Sn12As2P7 (P-3m1) by DFT-r2SCAN => spectral bandwidth of optical hyperbolicity 0.00 eV, CIE 1976 a,b chroma 3, CIE L* 88, colour coordinate a* -3, b* (yellowness/blueness) 0.00, smallest eigenvalue of the plasma frequency tensor 3.14 eV
ScSeI (Pmmn) by vdW-DF-cx => E_f -1.54 eV per atom
CaNi4B (P6/mmm) by r²SCAN, from the optical spectrum => intraband plasma energy ħω_p 3.19 eV
YAuAl3 (I4mm) by DFT-r2SCAN => line resistivity at 8 nm linewidth and 300 K (square cross-section, r2SCAN) 44.2 micro-ohm cm
CrSeI (Pmmn) by r²SCAN+rVV10 => E_f -0.74 eV per atom
PtSnSe (Pca21) by DFT-HSE06 => calculated minimum vertical gap between the valence and conduction bands 0.88 eV
MgGeO3 (R3c) by HISS => band gap calculated with HISS 5.77 eV, calculated E_g^dir − E_g (HISS) 0.06 eV; vs measured: MgGeO3 (Pbca): optical gap = 5.68 eV (polycrystal, 295 K, diffuse reflectance)
NaNbS6 (Cc) by DFT-HSE06 => calculated minimum vertical gap between the valence and conduction bands 2.58 eV
CaTi3N4 (R-3m) by linear response in r²SCAN => EPC constant λ 0.62
LaReCN2 (P4/mmm) by DFT-r2SCAN => magnetic moment 0.00 Bohr magnetons per atom
PtZnSi (F-43m) by r²SCAN, from the optical spectrum => intraband plasma energy ħω_p 8.38 eV
KLiO (P63/mmc) by r²SCAN, on the structure from B3LYP, of the electrons alone, at long wavelengths => r2SCAN refractive index 1.705, birefringence Δn (r2SCAN) 0.154
BeNH (P4/nmm) by optB86b-vdW => average volume per atom 7.2 Å³/atom
KInO2 (R-3m) by DD-r²SCANH with spin-orbit coupling => E_g^dir − E_g (DD-r2SCANH) 0.15 eV
Li9B3Sb2 (Immm) by DFT-PBEsol => magnetic moment 0.00 Bohr magnetons per atom
Na3TbCl6 (R-3) by DFT-r2SCAN (remark: 4f levels left out) => calculated band gap E_g 5.92 eV
Cd3ZnGe4O12 (R3) by DFT-r2SCAN => average volume per atom 11.0 Å³/atom
KYGe4 (R-3m) by DFT-PBEsol => volumetric mass density 4.67 g/cm^3, N(E_F) 0.23 per eV per atom
BiCuO3 (R3c) by DFT-r2SCAN => volumetric mass density 9.09 g/cm^3, formation energy with respect to competing phases 64 meV/atom, cohesion energy 3.86 eV per atom
HfAu (P4/nmm) by phonons alone in PBEsol, at 300 K => electron mean free path λ (300 K) 9.3 nm
BaBeSiO4 (P31c) by r²SCAN+rVV10 => average volume per atom 12.8 Å³/atom
NbTe4I (C2/m) by DFT-HSE06 => calculated band gap E_g 0.65 eV
WO3 (P4/nmm) by r²SCAN+D4 => calculated band gap E_g 0.94 eV; vs measured: WO3 (phase not stated): band gap = 2.6 eV (direct)
Cs2NaYH6 (Fm-3m) by r²SCAN+rVV10 => magnetic moment 0.00 Bohr magnetons per atom